Computed values

At the r2SCAN meta-GGA level, copper silver chloride (Cu3AgCl4) (#121) (biaxially strained by +0.8% in the (001) plane) shows a calculated band-gap energy of 0.7 eV.
According to DFT (PBEsol), gallium vanadate (#216) (constrained to the AlVO4 lattice) has a calculated band-gap energy of 3.8 eV.
According to HSE06 hybrid DFT, HfTi2Sn (Pmmm) has a calculated band-gap energy of 0.0 eV.
According to PBEsol0, InAl4PAs4 (#8) has a calculated band-gap energy of 2.6 eV.
At the evGW@r2SCAN level, rubidium scandium chloride (RbSc2Cl7) (#65) (biaxially strained by -1.5% in the (001) plane) shows a calculated band-gap energy of 6.5 eV.
According to DFT (PBEsol), Pb3Ge2Se2Te3 (#44) has a calculated band-gap energy of 0.2 eV.
According to HISS+SOC, defect stannite zinc gallium selenide has a calculated band-gap energy of 2.4 eV. In the lab, it shows a band gap of 2.32 eV (defective stannite, single crystal, 298 K, optical absorption).
At the HISS level, SrCaAu2Ga2 intermetallic (#164) shows a calculated band-gap energy of 0.0 eV.
According to HSE06 hybrid DFT, silver vanadium fluoride (AgVF6) (#12) (+1% [010] uniaxial strain) has a calculated band-gap energy of 2.1 eV.
According to DFT-LDA, KMgBi intermetallic (#129) has a calculated band-gap energy of 0.5 eV. In experiments on KMgBi (P4/nmm), the band gap is 0.02 eV (single crystal, 5.2 K, scanning tunnelling spectroscopy).
At the HSE06 hybrid DFT level, Ti2CuAl3 intermetallic (#166) (biaxially strained by +0.75% in the (11-20) plane) shows a calculated band-gap energy of 0.0 eV.
According to HSE06 hybrid DFT, indium aluminum arsenide (In5AlAs6) (#115) (constrained to the In5AlP6 lattice) has a calculated band-gap energy of 1.3 eV.
According to DFT-LDA, SrZrP2O8 (#164) has a calculated band-gap energy of 3.7 eV.
According to B1WC, ZnGaAlS2O2 (#5) (biaxially strained by +2% in the (001) plane) has a calculated band-gap energy of 2.6 eV.
According to LDA (VWN), CrP (I41md) has a calculated band-gap energy of 0.0 eV.
According to HSE06 hybrid DFT, Sn5SiN8 (#6) has a calculated band-gap energy of 1.8 eV.